Calculated properties

With DFT (PBE), we obtain for B1 gallium nitride a volume of 10 Å³ per atom. Experiment gives GaN (P63mc) a volume of 11.52 Å³/atom (diffraction).

Calculations on Ga₅As₄Sb (R3m, #160) with GFN1-xTB (tight binding) yield a volume of 25 Å³ per atom.

With DFT-LDA, we obtain for ScGe₂SbTe₅ (P3m1, #156) (-1.2% isotropic strain within the (0001) plane) a volume of 27 Å³ per atom.

With DFT (r2SCAN), we obtain for CsCl-type thorium monophosphide a volume of 23 Å³ per atom. In experiments on ThP (Fm-3m), the volume is 24.62 Å³/atom (diffraction).

With SevenNet-l3i5 (machine-learned potential), we obtain for KHgCl3 (Pm-3m) a volume of 30 Å³ per atom.

With PBE+D3, we obtain for high quartz (silica) a volume of 14 Å³ per atom. As measured, SiO2 (P6222) has a volume of 13.23 Å³/atom (diffraction).

With PET-OMat-S (machine-learned potential), we obtain for SnAl₄Cu₄Pd (Cm, #8) (+1% isotropic strain within the (001) plane) a volume of 15 Å³ per atom.

Calculations on K2TaNbO6 (R3m) (+1.5% biaxial strain in the (0001) plane) with DFT (PBE) yield a volume of 14 Å³ per atom.

Calculations on MgSnZn4O6 (P3m1) with DFT (PBE) yield a volume of 13 Å³ per atom.

Calculations on Sn₂NiLi (P-3m1, #164) with MACE-MPA-0 (machine-learned potential) yield a volume of 20 Å³ per atom.

Calculations on SnSeS (P1, #1) (+1% isotropic strain within the (001) plane) with DFT-LDA yield a volume of 23 Å³ per atom.

With PET-MAD-S 1.6 (machine-learned potential), we obtain for LiCdF3 (Pm-3m) a volume of 10 Å³ per atom.